MgCd2ZnSe4 (P-42m)
functional: r2SCAN
mean atomic volume: 26.6 Å^3/atom

Ti2WB6 (R-3m)
functional: r2SCAN
mean atomic volume: 8.5 Å^3/atom

4H-stannic sulfide (P63mc), strained +0.75% in shear between [1-100] and [11-20]
functional: optB88-vdW
strain energy: 0.177 meV atom⁻¹
shearing stress: 0.322 GPa

PdAuO2 (C2/m)
functional: SG4
calculated band-gap energy: 0.00 eV

RbSrSbCl6 (P312)
functional: MS-B86bl
electron effective mass m*: 1.86 mₑ

SrCaNI (P63mc)
functional: GW (G0W0@HSE06)
calculated band-gap energy: 3.49 eV

Mg2MnHgTe4 (P3m1)
functional: M11
remark: not the ground state
calculated band-gap energy: 5.39 eV

In5GaP5As (P3m1), +2% biaxial strain parallel to (11-20), zero out-of-plane strain
functional: GFN1-xTB (tight binding)
minimum optical phonon frequency ω_min at the Γ point (imaginary modes negative): 27.89 cm-1

LaPt2Sn2 (I4/mmm)
functional: r2SCAN
ab-plane electron-phonon resistivity at 300 K: 12.24 uOhm cm
ρ_c (phonon-limited, 300 K): 36.30 uOhm cm
EPC constant λ: 0.401
electron mean free path at 300 K: 9.507 nm

FeScF6 (R-3)
functional: r2SCAN
remark: doubtful
electron effective mass m*: 4.75 mₑ

Ba6MgZnSe8 (R32)
functional: HSE06
remark: without LO-TO splitting
maximum zone-center phonon frequency (no LO-TO splitting): 369 cm-1

zirconium tungstate (ZrW2O8) (P-3m1)
functional: r2SCAN+D3(BJ)
minimum optical phonon frequency ω_min at the Γ point (imaginary modes negative): 27.76 cm-1

CaV2PdO8 (P-3)
functional: r2SCAN
mass density: 3.907 g/cm³
nearest-neighbor distance averaged over all atoms: 1.785 Å
lattice constant a: 5.321 Å
length of lattice vector c: 6.523 Å
mean Ca-site bond distance (CN = 12): 2.792 Å

Sn3Se4 (Pbam)
functional: HISS
remark: doubtful: it relaxed to a cell whose proportions differ from the given one's by over 8%
Debye characteristic temperature from elastic data: 175.5 K

Ba2As (I4/mmm), +1.5% isotropic strain within the (100) plane
functional: HSE06
calculated band-gap energy: 0.00 eV

indium orthotantalate (InTaO4) (Cmmm), strained +4.5% in shear between [010] and [100]
functional: PBEsol
remark: without LO-TO splitting
maximum zone-center phonon frequency (no LO-TO splitting): 790 cm-1
measured: unstrained InTaO4 (P2/c): highest zone-centre phonon 829 cm⁻¹ (powder, Raman scattering)